{"compound": "CuInS2", "space_group": "R3m, rhombohedral", "method": "PET-MAD-S 1.6+D3(BJ) (machine-learned potential)", "average volume per atom [A^3/atom]": 19, "experiment": "CuInS2 (I-42d): volume 21.04 Å³/atom (diffraction)"}
{"compound": "WO3", "space_group": "Cmcm, orthorhombic", "method": "HSE06@PBE", "computed E_gap [eV]": 2.9, "experiment": "WO3 (monoclinic, P21/c): band gap 2.8 eV"}